We ran non-SCC DFTB (tight binding) on 4H-CSi (uniaxially strained by +2.4% along [1-100], zero transverse strain) (remark: without LO-TO splitting) and found that its highest Γ-point phonon frequency is 778 cm-1. Experiment gives unstrained CSi (3-layer polytype, F-43m) a highest zone-centre phonon of 795 cm⁻¹ (Raman).